Calculated properties

r²SCAN predicts that Li3Ga2Nb4O8 [#164] has a formation enthalpy of -2.31 eV per atom.
r²SCAN predicts that Lu2Si2O7 [P41212] has a G-modulus of 82 GPa and an elastic modulus (E) of 212 GPa. Experimentally, Lu2Si2O7 (C2/m) has a Young's modulus of 178 GPa.
r²SCAN gives ThSiC2 [#14] a crystallographic density D_x of 8.11 g/cm^3, an energy above the convex hull of competing phases of 118 meV/atom and a cohesive energy E_c of 6.75 eV per atom.
r²SCAN predicts that the (010) surface of Sr2CaAs4 [Fdd2] has a r2SCAN molecular adsorption energy of NH3 of -0.82 eV.
HSE06 predicts that BaRh2Se4 [P21/m] has a calculated electronic band gap of 1.74 eV.
PBEsol gives Pr2HoTaN4 [#15] a crystallographic density D_x of 10.07 g/cm^3, an energy above the convex hull of competing phases of 22 meV/atom and a density of states at the Fermi level of 0.26 per eV per atom.
r²SCAN gives LiTa3C2S2 [#166] a net magnetic moment μ of 0.00 Bohr magnetons per atom.
r²SCAN predicts that Sc2ZrGe5Te [#59] has a G-modulus of 41 GPa and an elastic modulus (E) of 97 GPa.
r²SCAN+rVV10 gives MgZn2Be3Te6 [#122] a G-modulus of 29 GPa and an elastic modulus (E) of 73 GPa.
r²SCAN+rVV10 predicts that ZnB2O4 [I-4] has a formation enthalpy of -2.36 eV per atom.
r²SCAN+rVV10 gives PbCu2HgTe4 [#121] an area-averaged γ of the equilibrium crystal shape (ECS) of 0.39 J/m², an area fraction of the dominant facet family in the Wulff shape of 34 %, a Wulff shape flatness of 1, an equilibrium crystal shape (ECS) elongation of 1.04, a particle sphericity from the Wulff construction of 0.96 and a formation energy ΔE_f for a 5 nm crystallite of -0.025 eV per atom.
r²SCAN gives the (001) surface plane of Sc2HfN3 [#139] a specific surface energy of 1.53 J/m².